Calculated properties

LDA gives the (0001) surface of t-Te (11.9 Å film) a surface energy of 0.4 J/m2.
PBEsol gives the (110) surface of B2 CoAl in Pm-3m (6.0 Å film) an average nearest-neighbor distance ⟨dNN⟩ of 2.414 Å, a film thickness (nucleus to nucleus) of 4.154 Å and a minimum interatomic distance of 2.381 Å.
AM05 predicts that the (110) surface of tetragonal Zr2CN in P4/mmm (11.6 Å film) (remark: doubtful: it includes the strain energy of another functional's geometry) has a surface energy of 1.7 J/m2.
MACE-MPA-0+D3(BJ) (machine-learned potential) predicts that scheelite-type ZrSiO4 has a cell volume per atom of 10 A^3/atom. In experiments on it, the volume is 10.09 Å³/atom (diffraction).
PBE0+D3(BJ)-ATM predicts that the (10-10) surface of SnGe3 in P-3m1 (14.4 Å film, hydrogen-capped) has a computed band gap Eg of 1.4 eV.
PBEsol predicts that the neutral germanium vacancy (site 3 of 5) in monoclinic ordered Si0.5Ge2.5N4 in Pm (28-atom cell) has an average outward displacement of the defect's nearest neighbors of -0.030 Å and a maximum host-atom displacement of 0.289 Å.
SevenNet-l3i5 (machine-learned potential) gives the (001) surface of LuN in Fm-3m (9.5 Å film) a surface energy of 1.1 J/m2.
rVV10 gives the neutral chromium vacancy in orthorhombic CrSBr in Pmmn (36-atom cell) a cell spin magnetic moment of 30 Bohr magnetons and a largest atomic spin magnetic moment of 2.679 Bohr magnetons.
PBEsol gives monoclinic Hf4Zr3ScSi4Ge4 in Cm a formation energy of -0.9 eV atom⁻¹.
r2SCAN gives a (11-20) film of MoN (about 7 Å thick) a DOS at the Fermi level of 0.662 states/eV per atom.
LDA predicts that P substituting for N in HfZrN2 in P-6m2 (1 in 18) has an electronic DOS in a window of about ±0.4 eV centered on the Fermi energy of 0.250 states/eV per atom.
PBE gives substitutional zinc on the gallium site (site 2 of 3) in monoclinic ordered Ga0.75Al0.25As in Pm (8.33% Zn) a computed width of the largest electronic gap close to EF of 0.479 eV and a computed highest occupied to lowest unoccupied eigenvalue gap of 0.000 eV. In the lab, Ga0.75Al0.25As (alloy, F-43m) shows a band gap of 1.81 eV (film, 300 K, direct, reflectivity).
r2SCAN gives substitutional boron on the silicon site (next to 4 Si) in tetragonal ordered Si0.5Sn0.5 in I-4m2 (6.67% B) (remark: doubtful) an electronic DOS in a window of about ±0.4 eV centered on the Fermi energy of 0.143 states/eV per atom.
MACE-MPA-0 (machine-learned potential) predicts that MgZnSiO4 in Imma has a cell volume per atom of 10 A^3/atom.
PBEsol gives monoclinic InGaSc3AlN6 in Cm a density of 4.512 g cm⁻³, an average nearest-neighbor distance ⟨dNN⟩ of 1.998 Å, an a of 12.02 Å, a lattice parameter b of 3.389 Å, a c-axis lattice parameter of 7.968 Å and a β (conventional cell) of 102.7 degrees.
SevenNet-0 (machine-learned potential) predicts that nickeline (NiAs) has a cell volume per atom of 14 A^3/atom. Experimentally, NiAs (P63/mmc) has a volume of 14.07 Å³/atom (diffraction).
revPBE predicts that monoclinic HfSnSeS3 in C2/m (remark: doubtful: it includes the strain energy of another functional's geometry) has an E_mix (ref. Sn2SeS3 and Hf2SeS3, both P-3m1) of 44.35 meV per atom.
MACE-MPA-0 (machine-learned potential) predicts that the neutral selenium vacancy (site 3 of 3) in trigonal ordered NbS0.5Se1.5 in P3m1 (24-atom cell, from the pure elements) (remark: doubtful: it includes the strain energy of another functional's geometry) has a formation enthalpy of 2.3 eV.
LDA gives neutral manganese on the silicon site in cubic MoMn2Si in Fm-3m (32-atom cell) an electronic DOS in a window of about ±0.4 eV centered on the Fermi energy of 0.610 states/eV per atom, a spin polarization around the Fermi energy of 5.23 %, a cell spin magnetic moment of 0.904 Bohr magnetons and a largest atomic spin magnetic moment of 0.826 Bohr magnetons.
r2SCAN predicts that a neutral Zn vacancy (next to 3 S and 1 Se) in Zn2SSe in R3m (28-atom cell) has an average outward displacement of the defect's nearest neighbors of -0.022 Å and a maximum host-atom displacement of 0.120 Å.
PW91 gives CrB-type CaSi in Cmcm (remark: doubtful: it includes the strain energy of another functional's geometry) a formation energy of -0.6 eV atom⁻¹. As measured, it has a formation enthalpy of -99.21 kJ/mol, or -0.5141 eV/atom (powder, 298 K, Knudsen effusion mass spectrometry and microbalance).
PBE gives monoclinic ordered NiSi0.25Ge0.75 in Pm an electronic DOS in a window of about ±0.4 eV centered on the Fermi energy of 0.323 states/eV per atom and an E_mix (ref. NiGe and NiSi, both Pnma) of 7.603 meV per atom.
LDA gives trigonal La2ScTl9 in P-3m1 a computed band gap Eg of 0.0 eV.
HSE06@PBE gives tetragonal GaAl2SbAs2 in I-4m2 a computed direct band gap of 1.659 eV.
PBE gives a sheet of Si2Ge2H (with Br for the outermost H) an electron affinity χ of 4.9 eV.
HSE06@PBE gives monoclinic ordered Ge0.5Si0.5O2 in P21/c a computed width of the largest electronic gap close to EF of 4.592 eV and a computed highest occupied to lowest unoccupied eigenvalue gap of 4.592 eV.
LDA predicts that rhombohedral CdSiCTe in R3m has an electronic DOS in a window of about ±0.2 eV centered on the Fermi energy of 0.179 states/eV per atom and a mean Fermi speed of 3.160 10⁵ m/s.
HSE06@PBE gives HfZrGe2O8 in I-4m2 a computed band gap Eg of 6.2 eV.
PBEsol gives 2H-BaCoO3 in P63/mmc an electronic DOS in a window of about ±0.4 eV centered on the Fermi energy of 0.447 states/eV per atom, a spin polarization around the Fermi energy of -71.98 % and a largest atomic spin magnetic moment of 0.773 Bohr magnetons. When BaCoO3 (P63/mmc) is measured, the ordered moment is 0.53 μB (hexagonal, chains of face-sharing CoO6 octahedra, for Co, neutron powder diffraction).
LDA predicts that substitutional tungsten on the molybdenum site (site 3 of 3) in trigonal Ti3Mo3Al2C4 in P3m1 (1 in 12) (remark: doubtful: it includes the strain energy of another functional's geometry) has a substitutional energy of 0.2 eV.
PBEsol predicts that the (010) surface of In3Ga2P4As in Imm2 (4.1 Å film) has a computed direct band gap of 1.236 eV.
PBE+D3(BJ) predicts that a two-dimensional crystal of tetragonal Ti5AlI2 in I4/mmm (2 layers) has a cleaving energy of 0.4 J/m2.